{"formula": "monoclinic Cu2ZnGeTe3S", "sg": "Cm", "case": "uniaxially strained by +1.2% along [010]", "xc": "HSE06", "calculated direct band gap [eV]": 0.632}
{"formula": "cubic mercury(II) telluride (HgTe)", "sg": "F-43m", "xc": "HISS", "calculated direct band gap [eV]": 0.242, "measured": "band gap = 0.0 eV (zincblende, 298 K, zero-gap, direct)"}
{"formula": "monoclinic LaSc2H3At6", "sg": "Cm", "case": "in the unit cell of LaSc2F3At6", "xc": "DD-RSH-CAM", "calculated direct band gap [eV]": 3.327}
{"formula": "triclinic Au2HPS4", "sg": "P1", "case": "+3% equibiaxial strain in (001), other strain components zero", "xc": "HSE06", "calculated direct band gap [eV]": 3.357}
{"formula": "rhombohedral Sn2Pb3Se2Te3", "sg": "R3m", "xc": "SG4", "remark": "doubtful: the gap is so narrow that the bands may be crossed or inverted", "calculated direct band gap [eV]": 0.071}
{"formula": "NaNO3", "sg": "R-3c", "case": "on the lattice of AgNO3", "xc": "DD-RSH-CAM", "calculated direct band gap [eV]": 9.867}
{"formula": "orthorhombic Cs2AgTaSe4", "sg": "Fddd", "case": "uniaxially strained by +2% along [010]", "xc": "rVV10", "calculated direct band gap [eV]": 2.198}
{"formula": "wurtzite boron monophosphide", "case": "uniaxially strained by -2.4% along [0001]", "xc": "GW (G₀W₀@r²SCAN)", "calculated direct band gap [eV]": 3.589, "measured": "BP (F-43m): smallest direct gap = 4.25 eV (film, photo- and electroreflectance)"}
{"formula": "orthorhombic Cs2Pd2PtSe4", "sg": "Fmmm", "case": "(010) in-plane biaxial strain of +1.5%", "xc": "HSE06", "calculated direct band gap [eV]": 2.125}
{"formula": "rhombohedral Ga5PAs3Sb", "sg": "R3m", "case": "uniaxial [11-20] strain of +2.25%, laterally clamped", "xc": "HISS", "calculated direct band gap [eV]": 0.754, "elastic strain energy [meV atom⁻¹]": 5.562, "applied uniaxial stress (σ > 0 for tension) [GPa]": 3.337}
{"formula": "monoclinic HgTl2PbCl4", "sg": "C2/m", "case": "(100) in-plane biaxial strain of -3%", "xc": "r²SCAN+SOC", "calculated direct band gap [eV]": 2.534}
{"formula": "orthorhombic silicon(IV) sulfide", "sg": "Ibam", "xc": "HSE06+D3", "calculated direct band gap [eV]": 4.502}
{"formula": "trigonal ordered In0.5Al0.5P", "sg": "P3m1", "case": "uniaxially strained by -1.5% along [0001]", "xc": "M08-SO", "calculated direct band gap [eV]": 4.318, "measured": "In0.5Al0.5P (alloy, F-43m): smallest direct gap = 2.61 eV (film, 6e+17 carriers per cm³, p-type cladding layer in laser structure, photoreflectance)"}
{"formula": "orthorhombic Al3BP3Sb", "sg": "Amm2", "xc": "r²SCAN", "calculated direct band gap [eV]": 1.200}
{"formula": "monoclinic ordered Sc0.5In0.5N", "sg": "C2/m", "xc": "LDA", "calculated direct band gap [eV]": 1.350}
{"formula": "monoclinic InGa2Al3As4Sb2", "sg": "Cm", "case": "uniaxially strained by -1.5% along [100]", "xc": "PBEsol", "remark": "doubtful: the gap is so narrow that the bands may be crossed or inverted", "calculated direct band gap [eV]": 0.138}
{"formula": "rhombohedral Cd2GaBiO6", "sg": "R3", "xc": "PBE0+SOC", "calculated direct band gap [eV]": 2.261, "shear modulus (VRH average) [GPa]": 67.12, "Hill-averaged Young's modulus [GPa]": 176.6, "C11 [GPa]": 295.0, "C12 [GPa]": 146.7, "C13 [GPa]": 98.86}
{"formula": "CuAlSe2", "sg": "Pm", "case": "at 0.5 GPa", "xc": "HSE06+D3(BJ)", "calculated direct band gap [eV]": 2.042, "measured": "CuAlSe2 (I-42d) at ambient pressure: band gap = 2.67 eV (295 K)"}
{"formula": "orthorhombic Ag2HgSnS2Se2", "sg": "Fmm2", "xc": "TASK", "calculated direct band gap [eV]": 0.514}
{"formula": "TiPtSn", "sg": "F-43m", "case": "on the lattice of TiPtGe", "xc": "M11", "calculated direct band gap [eV]": 7.278}
{"formula": "tetragonal MgLa2SiO6", "sg": "I4/m", "case": "(001) in-plane biaxial strain of -1.2%", "xc": "HSE06", "calculated direct band gap [eV]": 5.012, "elastic strain energy [meV atom⁻¹]": 3.883, "⟨σ∥⟩ (tension positive) [GPa]": -4.579}
{"formula": "Lu4C3", "sg": "I-43d", "xc": "WC", "calculated direct band gap [eV]": 0.493}
{"formula": "hexagonal Mg5ZnO6", "sg": "P-6m2", "case": "+2% equibiaxial strain in (11-20), other strain components zero", "xc": "HSE06", "calculated direct band gap [eV]": 4.353}
{"formula": "orthorhombic CdZn3S2Se2", "sg": "Amm2", "xc": "r²SCAN+rVV10", "calculated direct band gap [eV]": 1.654}